First-principles data

WC run on Pd₂CoIn (space group P4/mmm, No. 123) finished: calculated Eg = 0.00 eV
MACE-MPA-0+D3(BJ) (machine-learned potential) run on C2H7N3O2 (space group P-1), -2.4% biaxial strain in the (010) plane finished: cell volume per atom = 8.4 Å³ per atom; vs experiment: unstrained C2H7N3O2 (P-1): volume 7.98 Å³/atom (293 K, diffraction)
HSE06+D3 run on TlGaSSe (space group P3m1, No. 156), +0.75% uniaxial strain along [1-100] finished: lattice parameter a = 3.852 Å, cell length c = 8.211 Å, mass per unit volume = 6.091 g/cm3, average nearest-neighbor distance = 2.518 Å, shortest Se nearest-neighbour distance = 2.651 Å, longest Se bond length in the first coordination shell = 2.654 Å
DFT-PBEsol run on ordered Mg₀.₄Cd₀.₄Hg₀.₂Te (space group Cm, No. 8), +2% biaxial strain in the (001) plane finished: hole effective mass mh* harmonically averaged over directions = 0.218 m0, E(ε) − E(0) = 3.798 meV per atom, mean in-plane normal stress in the tension-positive convention = 0.917 GPa
AM05 run on ordered BaMg₀.₇₅Cd₀.₂₅ (space group P4/mmm, No. 123) finished: near-Fermi-level density of states (DOS, window half-width ≈ 0.2 eV) = 0.811 states/eV per atom
DFT-r2SCAN run on vanadium(II) sulfide (VS) (space group P6₃mc, No. 186), spins up-up-down-down (remark: doubtful) finished: energy relative to the ferromagnetically initialized solution = 27.12 meV per V atom
MACE-MPA-0 (machine-learned potential) run on Pt2Ge3Se5 (space group R-3m), at 3 GPa finished: cell volume per atom = 20.2 Å³ per atom
N12-SX run on C₄H₅F₃O₃ (space group P-1, No. 2), at 6 GPa finished: calculated min. direct gap = 6.806 eV
DFT-r2SCAN run on Nb₂Ru (space group P-3m1, No. 164) finished: enthalpy of formation = -0.28 eV/atom
SevenNet-0 (machine-learned potential) run on Li2CdSi (space group Fm-3m) finished: enthalpy of formation = -0.14 eV/atom
r²SCAN+D3(BJ) run on Zr2N2BrI (space group Pmm2) finished: lowest Γ-point phonon frequency excluding acoustic modes (imaginary reported as negative) = 43.65 1/cm
MS-PBEl run on Cu2CdSiSe2Te2 (space group C2) finished: conduction-band effective mass = 0.08 m0
PET-MAD-S 1.6 (machine-learned potential) run on Pb2SnSSe2 (space group P-3m1) finished: enthalpy of formation = -0.60 eV/atom
DFT-PBEsol run on CoPtAs (space group P4/nmm, No. 129), on the lattice of CoNiAs finished: near-Fermi-level density of states (DOS, window half-width ≈ 0.2 eV) = 0.248 states/eV per atom
DFT (LDA) run on Sb₂AsTe (space group C2/m, No. 12), P2/m order with 50% unlike pairs (remark: doubtful: a label or description may not fit the structure that was computed) finished: near-Fermi-level density of states (DOS, window half-width ≈ 0.4 eV) = 0.566 states/eV per atom
MACE-MPA-0 (machine-learned potential) run on Hg₂GeTe₄ (space group I-4, No. 82) finished: cell volume per atom = 35.0 Å³ per atom
HSE03 run on cubic Laves phase UIr₂ finished: total magnetic moment per atom = 0.60 μB/atom
DFT-r2SCAN run on RuAgF₆ (space group R-3, No. 148) finished: total magnetic moment per atom = 0.38 μB/atom
DFT-PBEsol run on magnesium metagermanate (MgGeO₃) (space group R-3, No. 148), R-3 order with 62% unlike pairs finished: total energy with respect to the R-3 configuration with 25% unlike-atom pairs = 159.4 meV per atom
DFT-PBEsol run on Ru2CuAl6 (space group C2/c), -1.5% uniaxial strain along [010] finished: near-Fermi-level density of states (DOS, window half-width ≈ 0.4 eV) = 0.470 states/eV per atom, E(ε) − E(0) = 0.948 meV per atom, uniaxial stress σ (positive in tension) = -1.040 GPa
DFT-PBEsol run on Co2O (space group Pnnm) finished: bulk modulus B0 = 192 GPa
DFT-r2SCAN run on CsUO₃Br (space group P2₁/m, No. 11), +3% uniaxial strain along [010], other dimensions held finished: average nearest-neighbor distance = 2.295 Å, shortest Br nearest-neighbour distance = 3.085 Å, longest Br bond length in the first coordination shell = 3.170 Å
SCAN run on As3N5 (space group C2/c) finished: calculated min. direct gap = 2.242 eV
DFT-r2SCAN run on TiMnO₃-II, at 10 GPa finished: total magnetic moment per atom = 0.00 μB/atom
DFT-r2SCAN run on CuPt-ordered InAs₀.₅Sb₀.₅, at 2 GPa finished: relative change in volume ΔV/V0 = -3.661 %
HSE12 run on C₂₀H₈N₂S₄ (space group P2₁, No. 4), at 4.5 GPa finished: calculated min. direct gap = 2.386 eV, hole effective mass mh* harmonically averaged over directions = 1.296 m0
DFT-PBEsol run on KNaMnH₆ (space group F-43m, No. 216) (remark: doubtful) finished: hole effective mass mh* harmonically averaged over directions = 1.430 m0
DFT-r2SCAN run on Al₇AsSb₆ (space group I-4m2, No. 119) finished: enthalpy of formation = -0.30 eV/atom
MACE-MPA-0 (machine-learned potential) run on La2MnAlO6 (space group P4/mmm) (remark: without LO-TO splitting) finished: ω_max(Γ) = 596 1/cm
DFT-PBEsol run on rosiaite-type lead metaantimonate, at 2.5 GPa finished: cell volume per atom = 14.2 Å³ per atom; vs experiment: PbSb2O6 (P-31m) at ambient pressure: volume 14.54 Å³/atom (diffraction)
r²SCAN+D3(BJ) run on ordered AlP₀.₈Sb₀.₂ (space group R3m, No. 160) (remark: doubtful: it includes the strain energy of another functional's geometry) finished: enthalpy of formation = -0.56 eV/atom
PET-MAD-S 1.6 (machine-learned potential) run on Zr₂WTi₂C₅ (space group R3m, No. 160), R3m order with 25% unlike pairs finished: total energy with respect to the R-3m configuration with 0% unlike-atom pairs = 4.107 meV per atom